formula  space group  functional  remark  result  lab value
tetragonal silver indium diselenide  -  LAK  -  unit-cell edge length a 6.289 Å; c-axis lattice parameter 12.054 Å  a = 6.101, c = 11.691 Å (chalcopyrite, 301 K, X-ray powder diffraction)
hexagonal DyCuGe  No. 186  BLYP  -  unit-cell edge length a 4.302 Å; c-axis lattice parameter 7.527 Å  a = 4.231, c = 7.179 Å (polycrystal, 300 K, powder XRD)
Cs3Cu2I5  Pnma  PBE  -  unit-cell edge length a 10.482 Å; b 11.867 Å; c-axis lattice parameter 14.748 Å  a = 10.147, b = 11.675, c = 14.386 Å (diffraction, on the paper's own axes)
rock-salt europium(II) telluride  -  HSEsol  -  unit-cell edge length a 6.542 Å  a = 6.57 Å (rock-salt)
MnBr2  P-3m1  PBE  -  unit-cell edge length a 3.875 Å; c-axis lattice parameter 7.242 Å  a = 3.868 Å (CdI2 type)
orthorhombic GeS2  Fdd2  revPBE  it relaxed far from the starting structure  unit-cell edge length a 11.033 Å; b 23.381 Å; c-axis lattice parameter 8.820 Å  a = 11.66, b = 22.34, c = 6.86 Å (diffraction, on the paper's own axes)
tetragonal HgIn2Te4  No. 121  LAK  -  unit-cell edge length a 6.401 Å; c-axis lattice parameter 13.134 Å  a = 6.186, c = 12.37 Å (defect stannite)
orthorhombic NaB15  No. 74  BEEF-vdW  -  unit-cell edge length a 5.848 Å; b 10.293 Å; c-axis lattice parameter 8.439 Å  a = 5.847, b = 10.298, c = 8.415 Å (diffraction, on the paper's own axes)
monoclinic Ba6BiB3S12  No. 14  LAK  -  unit-cell edge length a 13.139 Å; b 21.412 Å; c-axis lattice parameter 8.625 Å; unit-cell angle β 102.07 °  -
delafossite AgInO2  R-3m  RPBE  -  unit-cell edge length a 3.378 Å; c-axis lattice parameter 19.288 Å  a = 3.277, c = 18.878 Å (diffraction)
orthorhombic CsErZnSe3  No. 63  HSE06  -  unit-cell edge length a 4.142 Å; b 16.157 Å; c-axis lattice parameter 10.905 Å  a = 4.117, b = 15.816, c = 10.857 Å (153 K, diffraction, on the paper's own axes)
LaPO4  P21/c  MS2  -  unit-cell edge length a 6.474 Å; b 7.087 Å; c-axis lattice parameter 8.261 Å; unit-cell angle β 126.18 °  a = 6.839, b = 7.075, c = 6.508 Å (monazite, P21/n setting, powder XRD, on the paper's own axes)
K2Mg(CO3)2  R-3m  BEEF-vdW  -  unit-cell edge length a 5.234 Å; c-axis lattice parameter 17.905 Å  a = 5.155, c = 17.31 Å (298 K, synchrotron powder XRD)
monoclinic CuMnO2  No. 12  r²SCAN  -  unit-cell edge length a 5.588 Å; b 2.880 Å; c-axis lattice parameter 5.892 Å; unit-cell angle β 104.00 °  a = 5.592, b = 2.883, c = 5.892 Å (on the paper's own axes)
AlB2-type niobium diboride  -  LAK  -  unit-cell edge length a 3.113 Å; c-axis lattice parameter 3.363 Å  a = 3.107, c = 3.282 Å (C32)
monoclinic Na2CdGe2S6  No. 9  HSEsol  -  unit-cell edge length a 7.313 Å; b 12.592 Å; c-axis lattice parameter 11.527 Å; unit-cell angle β 98.85 °  -